formula  space group  case  method  remark  top zone-centre optical mode [cm^-1]  experimental value
indium(II) sulfide  -  2D form  DFT-LDA  without LO-TO splitting  298  -
Al₃As₂Sb  I-4m2, #119  -  PBE+D3  without LO-TO splitting  365  -
fluorite-type cobalt disilicide  Fm-3m, #225  +1% uniaxial strain along [111]  GGA-PBE  without LO-TO splitting  329  -
BrI₂Rb₃  P-3m1, #164  -  GGA-PBE  without LO-TO splitting  93  -
MoS₂Te₂W  P3m1, #156  +3% biaxial strain in the (0001) plane  PET-OMat-S+D3(BJ) (machine-learned potential)  without LO-TO splitting  402  -
AlCoMnV  F-43m, #216  on the lattice of NbMnCoAl  GGA-PBE  without LO-TO splitting  308  -
Ba₆GaN₅  P6₃/mcm, #193  -  r²SCAN+D3(BJ)  without LO-TO splitting  604  -
B₂InSb₃  P3m1, #156  -  PET-OMAD-S (machine-learned potential)  without LO-TO splitting  609  -
N₃Sc₂Y  I4/mmm, #139  -  SevenNet-l3i5 (machine-learned potential)  without LO-TO splitting  601  -
Cu₂Zn  I4/mmm, #139  -  r²SCAN  without LO-TO splitting  198  -
ordered Ge₀.₅Si₂.₅N₄  Pm, #6  -1.2% biaxial strain in the (100) plane  GGA-PBEsol  without LO-TO splitting  1052  -
ordered In₀.₅Ga₀.₅S  P-6m2, #187  -  SevenNet-0+D3(BJ) (machine-learned potential)  without LO-TO splitting  320  -
Ge₃Pb  P3m1, #156  -  PBE+D3(BJ)  without LO-TO splitting  240  -
Al₂InO₆Sc  P-3m1, #164  -  GGA-PBE  without LO-TO splitting  752  -
Co₃Fe  Pm-3m, #221  -  MACE-MPA-0 (machine-learned potential)  without LO-TO splitting  216  -
ordered Sn₀.₇₅Si₀.₂₅O₂  P2, #3  -  GGA-PBEsol  without LO-TO splitting  756  -
GeNi₃PtSi₃  Pm, #6  -  MACE-MPA-0 (machine-learned potential)  without LO-TO splitting  375  -
anatase titania  I4₁/amd, #141  -  r²SCAN  without LO-TO splitting  639  highest zone-centre phonon 639 cm⁻¹ (anatase, powder, Raman)
Be₂CdHgS₄  P3m1, #156  +1.5% uniaxial strain along [0001], other dimensions held  GGA-PBEsol  without LO-TO splitting  599  -
FeRe₃Si₄  R3, #146  -  PET-OMat-S (machine-learned potential)  without LO-TO splitting  444  -
zinc-blende aluminium phosphide  F-43m, #216  +0.75% biaxial strain in the (001) plane  RPBE  without LO-TO splitting  417  unstrained AlP (zincblende, F-43m): zone-centre TO phonon 439.4 cm⁻¹ (single crystal)
CoGd₂MnPb₂  P-4m2, #115  -  MACE-MPA-0 (machine-learned potential)  without LO-TO splitting  180  -
α-quartz GeO2  P3121  -  GGA-PBE  without LO-TO splitting  882  highest zone-centre phonon 960 cm⁻¹ (Raman)
antifluorite dirubidium selenide  -  -  r²SCAN  without LO-TO splitting  101  -